Simulation summary

[r2SCAN+rVV10] F₂NiS₆(111̄) slab (C2/m), terminated by 2 S over F: calculated forbidden gap width at the crystal surface = 1.16 eV
[r2SCAN+rVV10] Bi₁₄Br₁₆Pd (P1̄): cell volume per atom = 34.5 Å3/atom [measured: volume = 35.04 Å³/atom (diffraction)]
[r2SCAN with HSE06 band edges] Cu₂MgS₄Si (I4̄2m), S vacancy: unpaired electron count at charge +2 = 0.00, unpaired electron count at charge 0 = 0.00, unpaired electron count at charge -1 = 1, unpaired electron count at charge -2 = 0.00
[r²SCAN] alpha′-CoFe, Zr as a dilute alloying solute (remark: it replaces Fe): dissolution enthalpy under solute-saturated conditions = 1.07 eV, ΔV on adding the solute = 9.9 Å³ per solute atom, impurity magnetic moment = -0.3 μ_B
[r2SCAN with HSE06 band edges] CuMgO₄V (Cmcm), substitutional F impurity at the O site, site 8g at 0.25 0.02 0.25 (remark: further charges may be stable): unpaired electron count at charge +1 = 0.00, unpaired electron count at charge 0 = 1
[r²SCAN] ordered Hf₀.₅Zr₀.₅O₂ (Pc), substitutional Mg impurity at the Hf site, an ordered alloy (remark: the host may rearrange around Mg_Hf(+1); a lower state of Mg_Hf(+1) may be missing; the host may rearrange around Mg_Hf(0)): (+/0) CTL above the VBM = 0.12 eV
[r2SCAN with HSE06 band edges] CaO₁₂S₃Zr (R3c), substitutional Al impurity at the Zr site: unpaired electron count at charge +1 = 2, unpaired electron count at charge 0 = 1, unpaired electron count at charge -1 = 0.00
[RPA+ on HSE06's orbitals] AlAs, Zr migration by the interstitial mechanism, zinc-blende, charge +1, unpaired electrons: 3 (remark: If the spin changes on the way, to 1 unpaired electrons, the barrier in r2SCAN could be as low as 1.82 eV): 3D migration barrier = 2.39 eV
[r2SCAN+rVV10 with HSE06 band edges] B₅Bi₃O₁₂ (Pnma), substitutional Si impurity at the B site, site 4c at 0.2 0.25 0.99: emission linewidth at 300 K for hole capture by the 0 charge state = 0.77 eV
[r²SCAN] barium calcium tungsten oxide (I4/m), small hole polaron: E_trap = 0.68 eV, Et − Ev = 2.15 eV, strain energy of the distorted lattice = 1.47 eV
[r2SCAN with HSE06 band edges] ordered Mg₀.₂₅Zn₀.₇₅S (I4̄2m), substitutional N impurity at the S site (remark: further charges may be stable): (0/-) CTL above the VBM = 0.77 eV, (0/-) CTL below the CBM = 2.85 eV
[r2SCAN with HSE06 band edges] GaN₄PZn₂ (I4̄), Ga vacancy, in equilibrium with the phases into which the crystal would decompose: midgap formation energy = 6.15 eV